- Al3Cu2Ni (space group P-3m1): revTPSS formation energy per atom -0.35 eV per atom
- Ga7Rb2Te (space group Cmce): r2SCAN+rVV10 elongation ratio of the Wulff shape 1.02, flatness of the minimum-surface-energy crystal shape 3.37, percentage of total facet area from the dominant form in the equilibrium morphology 65 %, average surface energy γ_avg of the Wulff particle 0.27 J m⁻², formation energy of a 5 nm nanoparticle -0.263 eV per atom, Wadell sphericity of the Wulff polyhedron 0.70
- AuNbTaC (space group R-3m): r2SCAN shear modulus μ 89 GPa, elastic modulus 235 GPa
- TiCu2RaS4 (space group P3121): HSE06 computed electronic band gap 2.21 eV
- Sr2ZrGeO6 (space group R-3), interstitial Cu: the study of a defect (r2SCAN, against HSE06's band edges) mid-gap defect formation energy in the most favourable chemical-potential limit 4.25 eV, E_f(Cu_i) at EF = E_VBM + Eg/2 with μ_Cu at its elemental value 4.25 eV
- W2TaScC4 (space group Pnnm): r2SCAN K0 323 GPa
- MoW3Sn4Ti6O32 (space group P1): HSE06 computed electronic band gap 3.05 eV
- GaV3C (space group Cmcm): r2SCAN formation energy per atom -0.49 eV per atom
- Ti2HfSr4O10 (space group Cmcm): HSE06 computed electronic band gap 3.56 eV
- Al2WTi (100) surface (space group I4/mmm): r2SCAN work function Φ 4.15 eV
- MgPd5Au6 (space group P-3m1), (0001) surface, slab: large: RPBE ΔE_H (RPBE) 0.05 eV, energy of adsorption of CO (GGA-RPBE) -0.83 eV, ΔE_H* − ΔE_CO* from RPBE 0.88 eV
- Ge2MoN4 (space group P-6m2): r2SCANh magnetization M 0.00 μ_B/atom
- CaTa4O11 (space group P6322): PBE0 Eg (PBE0) 5.90 eV; vs experimental value: band gap 4.5 eV (optical transmission)
- Ti23CrO48 (100) surface (space group Pmmm): r2SCAN+U energy of adsorption Ead of H bound to an anion -1.91 eV
- monoclinic silver orthovanadate (11-1) surface: r2SCAN surface energy 0.40 J m⁻²
- Rh3Al5O12 (space group R3), Li_i: the study of a defect (r2SCAN, against HSE06's band edges) mid-gap defect formation energy in the most favourable chemical-potential limit 2.14 eV, formation energy of the interstitial with the Fermi level at midgap, referenced to the pure element -1.01 eV
- NiPa (space group Cmcm): r2SCAN spin polarization of the current (negative for minority spin) 0.00 %, ħω_p (minimum over directions) 4.35 eV, ħω_p (largest principal component) 5.27 eV, electron mean free path–resistivity product λρ_0 8.7 10⁻¹⁶ Ω m², product of bulk resistivity and mean free path along the most favourable axis 7.7 10⁻¹⁶ Ω m², resistivity times electron mean free path along the axis where the product is largest 11.3 10⁻¹⁶ Ω m²
- Zr6C2N (131) surface (space group C2/m): r2SCAN surface energy 1.71 J m⁻²
- HfY2CaSe6 (space group Fdd2): G0W0 with spin-orbit coupling computed electronic band gap 2.32 eV
- V4ZrO12 (space group R-3): r2SCAN+U magnetization M 0.00 μ_B/atom
- Ti3Al3La5O18 (01-1) surface (space group P-1): r2SCAN surface energy 1.33 J m⁻²
- chalcopyrite lithium indium diselenide: r2SCAN K0 34 GPa
- kyawthuite (bismuth antimonate): the study of doping limits (r2SCAN, against HSE06's band edges) p-type Fermi-level pinning energy above the valence-band maximum 1.19 eV, n-type Fermi-level limit below EC 0.13 eV
- GeSO4 (space group Pnma): HSE06 formation energy per atom -1.29 eV per atom
- AlIn2Mg3P3Se2S (space group Pmn21), carriers: holes: HSE06 with spin-orbit coupling where it matters, averaged at 300 K, over all directions average hole effective mass (HSE06) 0.49 m_0
- Ca2SbI (space group R-3m): r2SCAN+rVV10 V/N 34.1 Å^3/atom
- monoclinic copper germanium sulfide, H_i: r2SCAN+rVV10, against HSE06's band edges donor ionisation energy (EC − ED) 0.50 eV, acceptor transition level relative to the valence band maximum 0.74 eV, depth of the defect's deepest level from the nearer band edge 0.50 eV, E_f(H_i⁺, EF = E_VBM) 1.10 eV
- NiWB2 (space group Cmcm): r2SCAN (remark: the magnetic order is undecided) magnetization M 0.00 μ_B/atom
- Sc3KO5 (space group Pnma): r2SCAN+rVV10 mass density 3.44 g cm⁻³, E_hull (compound itself excluded from the hull) 33 meV/atom, E_coh per atom 6.60 eV per atom
- lanthanum monoxide (01-13) surface (space group P-3m1): r2SCAN+rVV10 surface energy 0.86 J m⁻²
- Ti36GaO18 (space group P3m1): r2SCAN V/N 12.3 Å^3/atom
- TlZr3C2 (space group P63/mmc): r2SCAN magnetization M 0.00 μ_B/atom